DFT results

Mg3CdO4 in Pmm2
functional: DFT-PBEsol
bulk modulus K: 127 GPa

InBN2 in P-4m2, -0.75% biaxial strain in the (110) plane
functional: DFT (r2SCAN)
strain-induced change in total energy: 1.458 meV/atom
average in-plane stress (tensile positive): -2.867 GPa

Ta3HfC4 in Pmmm, orthorhombic
functional: DFT (r2SCAN)
E_form: -0.86 eV per atom

L12 FePd3 in Pm-3m, +4.5% biaxial strain in the (110) plane, other dimensions held
functional: SevenNet-l3i5 (machine-learned potential)
lowest zone-centre optic mode frequency (negative when imaginary): 53.90 1/cm

NbNiCd in F-43m
functional: TM
E_form: 0.33 eV per atom

Ga2AlP3 in P3m1
functional: DFT (r2SCAN)
cell volume per atom: 20.3 Å³/atom

Ra3BaO4 in Cmmm, orthorhombic
functional: optB86b-vdW
remark: doubtful
electron effective mass m*: 0.50 m0

La2MnFeO6 in R-3, rhombohedral
functional: DFT (r2SCAN)
cell volume per atom: 11.7 Å³/atom

InGaAlBAs4 in I-4, tetragonal, on the lattice of InGaAlBP4
functional: DFT-PBEsol
lowest zone-centre optic mode frequency (negative when imaginary): 58.46 1/cm

Fr6Se2IBr in P-6m2, -1% biaxial strain in the (0001) plane
functional: hybrid DFT (HSE06)
theoretical minimum direct energy gap: 2.223 eV

MnCu4In in F-43m, +3% uniaxial strain along [110], other dimensions held
functional: r²SCAN+rVV10
D(E) averaged from about 0.2 eV below to about 0.2 eV above E_F: 0.328 states/eV per atom
DOS spin polarization near E_F: 22.95 %
largest local magnetic moment (spin contribution): 4.313 μB
strain-induced change in total energy: 7.320 meV/atom
stress along the uniaxial loading direction (positive for tension): 5.617 GPa
measured: unstrained MnCu4In (P63mc): ordered moment 4.5 μB (for Mn, at 22 K, by neutron diffraction)

Mg6Se5S in P-62m, hexagonal
functional: r²SCAN+D4
static dielectric constant: 14.3